DD-r2SCANH predicts that Ga replacing Sc (Ga_Sc) in Sc6TeO12 (space group R-3, rhombohedral) (1 of 12 replaced) has a computed largest energy gap near the Fermi level of 6.327 eV and a computed E_LUMO − E_HOMO of 6.327 eV.
PBEsol predicts that a neutral Ir-on-Zn antisite defect (Ir_Zn) (next to 4 Ir and 6 Zn) in SrIr5Zn7 (space group C2, monoclinic) (supercell of 26 atoms) has a DOS within ~0.4 eV of E_F of 0.731 states/eV per atom.
PBEsol gives Ba replacing La (Ba_La) (site 1 of 2) in La3Ag3Zn8 (space group C2/m, monoclinic) (1 of 6 replaced) a DOS within ~0.4 eV of E_F of 0.528 states/eV per atom.
LAK gives a neutral vanadium-on-Al antisite defect in Zr2V3Al (space group R-3m, rhombohedral) (24-atom simulation cell, with respect to the elemental phases) (remark: doubtful: it includes the strain energy of another functional's geometry) a defect formation energy of 0.70 eV.
PBEsol gives a neutral K vacancy in K3AuSe2 (space group R-3c) (24-atom cell) a net magnetic moment of the simulation cell (spin only) of 0.999 μ_B and a largest local magnetic moment (spin contribution) of 0.077 μ_B.
r²SCAN predicts that a neutral Sb-on-Ga antisite defect (Sb_Ga) (site 2 of 3) in Ga5Al2Sb7 (space group P1, triclinic) (28-atom simulation cell, with respect to the elemental phases) (remark: doubtful: it includes the strain energy of another functional's geometry) has a defect formation energy of 2.13 eV.
r²SCAN gives a neutral vacant S site (Va_S) (next to 2 La and 4 Tl) in LaTl5S4 (space group P-1, triclinic) (supercell of 30 atoms) an average displacement of first-nearest-neighbor atoms away from the defect site of 0.099 Å and a displacement d_max of the most displaced host atom of 0.565 Å.
PBEsol gives BiSb3TeS5 (space group Pm, monoclinic) an orientationally averaged effective hole mass (harmonic average) of 0.986 m_0 and a formation energy referenced to the P21/m phases of BiSb3S6 and BiSb3Te6 of 25.65 meV per atom.
SevenNet-0 (machine-learned potential) gives the GaSb(001) surface (space group P42/mnm, tetragonal) (thickness t = 6.5 Å) a surface formation energy of 0.34 J/m2.
revM11 predicts that V substituting for Sc (site 3 of 3) in B-type Sc2O3 (space group C2/m) (1 in 12) (remark: doubtful) has a computed largest energy gap near the Fermi level of 9.954 eV. When undoped Sc2O3 (Ia-3) is measured, the band gap is 6.3 eV.
PBEsol predicts that the ZrHgS2(11-20) surface (space group R-3m, rhombohedral) (thickness t = 5.4 Å) has an electron affinity (EA) of 4.60 eV.
HSE06 gives the CaLaRh4In2(11-20) surface (space group P-6m2, hexagonal) (thickness t = 11.3 Å) a DOS within ~0.2 eV of E_F of 0.466 states/eV per atom.
r2SCAN+rVV10 predicts that CdMn2Br6 (space group P-31m, trigonal) (remark: doubtful) has an orientationally averaged effective hole mass (harmonic average) of 1.017 m_0.
PBEsol predicts that AgCu2 (space group P3112) has a volume per atom of 13.2 Å3/atom.
PBEsol predicts that the (001) surface of Ca2MnN3 (space group P-1) (11.5 Å film) has a total magnetic moment per atom of 0.16 μ_B/atom.
r2SCAN+rVV10 predicts that Ge replacing Si (Ge_Si) in CaFe2Si2 (space group I4/mmm, tetragonal) (1 of 10 replaced) has a DOS within ~0.4 eV of E_F of 0.504 states/eV per atom, a spin polarization near the Fermi level of 13.96 %, a net magnetic moment of the simulation cell (spin only) of 20.13 μ_B and a largest local magnetic moment (spin contribution) of 2.306 μ_B.